DFT results

Task: estimate the DFT-PBEsol result for a sheet of In8Te4Se3S (+1.5% biaxial strain in its plane).
Answer: mean NN distance 2.716 Å, height difference Δz between the highest and lowest atoms 5.404 Å, distance from indium to the closest atom in its first coordination shell 2.588 Å and longest In bond length in the first coordination shell 2.815 Å

Q: What does DFT-PBEsol give for Ti3Co3Ge2Si in P-6, #174 (ε_biax = +1% in the (0001) plane)?
A: The lattice parameter a is 6.093 Å, the lattice parameter c is 3.688 Å, the D_calc is 6.914 g/cc, the mean NN distance is 2.406 Å, the distance from silicon to the closest atom in its first coordination shell is 2.306 Å and the longest Si bond length in the first coordination shell is 2.558 Å.

Q: What does rSCAN give for HfCrSb2 in P-3m1, #164 (ε_biax = +2% in the (0001) plane)?
A: The mean density of states in a window of roughly ±0.4 eV centred on E_F is 0.533 states/eV per atom and the maximum atom-resolved spin moment is 3.235 Bohr magnetons.

Task: estimate the DFT-PBEsol result for AgTiS2 in C2/m.
Answer: avg. NN distance at the Ti site (6 neighbors) 2.407 Å

Task: estimate the DFT-r2SCAN result for GaAlAsSb in Pmm2, #25 (cell parameters taken from GaAlPSb) (remark: without LO-TO splitting).
Answer: highest-frequency Γ mode without LO–TO splitting 370 cm⁻¹

Q: What does MACE-MPA-0 (machine-learned potential) give for V2TaNbO8 in C2/m (+3% uniaxial strain along [100], other dimensions held)?
A: The strain-induced change in total energy is 7.046 meV/atom and the uniaxial stress (+ tensile, − compressive) is 6.413 GPa.

Q: What does DFT-PBEsol give for β-germanium(IV) nitride (P63/m starting geometry)?
A: The calculated E_g^dir is 2.117 eV.

Task: estimate the DFT-r2SCAN result for TiSi7C8 in P3m1, #156.
Answer: calculated E_g^dir 1.401 eV

Task: estimate the DFT-PBE result for TiSi2O6 in C2 (+0.75% biaxial strain in the (001) plane).
Answer: atomic volume 16 Å³ per atom

Task: estimate the PET-OMAD-S+D3(BJ) (machine-learned potential) result for CdZnSe2 in P3m1.
Answer: ΔE relative to Pmc21 17.36 meV/atom

Task: estimate the DFT-PBEsol result for LiAlS2 in R3m (remark: without LO-TO splitting).
Answer: highest-frequency Γ mode without LO–TO splitting 565 cm⁻¹

Task: estimate the PET-OMat-S (machine-learned potential) result for PbMgSSe in Pmm2, #25 (remark: without LO-TO splitting).
Answer: highest-frequency Γ mode without LO–TO splitting 315 cm⁻¹

Q: What does HSE06@PBE give for Zn2STe in P-4m2?
A: The calculated E_g^dir is 1.720 eV.

Task: estimate the PET-OMAD-S (machine-learned potential) result for Hf3ZrTi2N6 in C2/m.
Answer: ΔH_f -1.9 eV/atom

Q: What does DFT-PBEsol give for Li2ZrWO6 in R3 (-1.5% biaxial strain in the (0001) plane, other dimensions held)?
A: The mean NN distance is 1.927 Å, the distance from oxygen to the closest atom in its first coordination shell is 1.862 Å and the longest O bond length in the first coordination shell is 2.275 Å.

Task: estimate the DFT-HSE06 result for a sheet of CdI2.
Answer: EA 3.3 eV

Q: What does PBE+U give for Eu2FeF6 in Cmce, #64?
A: The atomic volume is 16 Å³ per atom.

Q: What does PET-OMat-S (machine-learned potential) give for SnGe in P3m1?
A: The ΔH_f is 0.1 eV/atom.

Task: estimate the DFT-PBE result for In2ScGaO6 in R3, #146 (under uniaxial strain of -2.4% in the [11-20] direction, other dimensions fixed).
Answer: uniaxial stress (+ tensile, − compressive) -7.208 GPa

Task: estimate the DFT-PBE result for ZnPtAs2 in R3m, #160.
Answer: atomic volume 23 Å³ per atom

Q: What does DFT-PBE give for PbHgTe2 in R-3m, #166?
A: The mean density of states in a window of roughly ±0.2 eV centred on E_F is 0.336 states/eV per atom, the average v_F is 6.807 10⁵ m/s, the Voigt–Reuss–Hill shear modulus is 11.55 GPa, the polycrystalline Young's modulus (Hill) is 31.71 GPa, the C11 is 57.05 GPa and the C12 is 35.32 GPa.

Task: estimate the DFT-PBEsol result for CaTaFe4 in F-43m, #216 (ε_biax = +3% in the (001) plane).
Answer: D_calc 8.818 g/cc, mean NN distance 2.535 Å, distance from iron to the closest atom in its first coordination shell 2.407 Å, longest Fe bond length in the first coordination shell 2.526 Å and (001) out-of-plane strain -3.383 %

Q: What does DFT-PBEsol give for monoclinic lithium metazirconate?
A: The static dielectric constant ε_0 is 28.
Experimentally, Li2ZrO3 (C2/c) has a static permittivity of 14.1 (powder, microwave dielectric measurement).

Q: What does AM05 give for SnSi7 in Pm, #6 (ε_biax = +1.5% in the (100) plane)?
A: The strain-induced change in total energy is 5.768 meV/atom and the mean biaxial stress (tension positive) is 2.830 GPa.